PET-OMat-S (machine-learned potential) run on NbSnBi (space group Cc) finished: bulk modulus = 91 GPa
PBEsol run on GeSSe (space group P1) finished: volume = 25.2 Å³ per atom
r2SCAN run on LaBiAl2O6 (space group I-42m) finished: volume = 10.8 Å³ per atom
PET-OMat-S (machine-learned potential) run on Ru₃Co₆Cu₅ (space group P3m1), +1% strain applied along the [0001] axis finished: volume = 12.0 Å³ per atom
PBEsol run on SnGeSi₆ (space group R3m), +2.4% biaxial strain parallel to (0001) finished: calculated band gap = 0.15 eV
PBE0@PBE run on GaAl₃N₄ (space group Pm), -3% strain applied along the [100] axis finished: calculated smallest direct gap = 5.351 eV [experiment: Al0.75Ga0.25N (alloy, wurtzite, P63mc): band gap 5.25 eV (film, 300 K, deep-UV photoluminescence)]
revTPSS run on YSc₃AlInN₆ (space group Pmm2) finished: calculated smallest direct gap = 0.810 eV
PBE run on CuH₄BiO₄ (space group P2/m) (remark: doubtful) finished: density of states within about 0.2 eV of the Fermi level = 0.127 states/eV per atom
PBEsol run on GeSi₅ (space group I4̄m2) finished: lattice constant a = 3.876 Å, lattice constant c = 16.42 Å, density = 2.869 g/cm³, mean distance to the nearest neighbour = 2.365 Å, shortest distance from Ge to its first shell of neighbours = 2.395 Å, longest distance from Ge to its first shell of neighbours = 2.395 Å
PBE run on HgZnS₂ (space group R3m), cell parameters taken from CdZnS₂ finished: shear modulus (Hill average) = 21.06 GPa, Young's modulus (Hill average) = 56.75 GPa, elastic constant C11 = 90.53 GPa, elastic constant C12 = 44.22 GPa, elastic constant C13 = 44.30 GPa
PBEsol run on In₄TeSeS₂, two-dimensional structure, uniaxial ΔL/L0 = +2% along the in-plane direction orthogonal to a shortest lattice vector finished: calculated smallest direct gap = 1.293 eV
HSE06@PBE run on Ga₂InP₃ (space group P3m1) finished: calculated smallest direct gap = 1.755 eV
EAM (force field) run on FeCoPtNi (space group Pmmm), +2.4% biaxial strain parallel to (010) finished: energy relative to the unstrained cell = 3.730 meV/atom, mean in-plane stress, positive in tension = 1.758 GPa
MS2 run on Ni₂AlSb (space group P4mm), +3% biaxial strain parallel to (100) finished: density of states within about 0.2 eV of the Fermi level = 0.362 states/eV per atom, mean Fermi velocity = 5.103 10⁵ m/s
MACE-MPA-0 (machine-learned potential) run on Ni4Sb3S5 (space group R3) finished: energy of formation = -0.26 eV per atom
PBE run on W2TeO9 (space group Cmmm) (remark: doubtful) finished: hole mass (harmonic mean over directions) = 1.695 m_e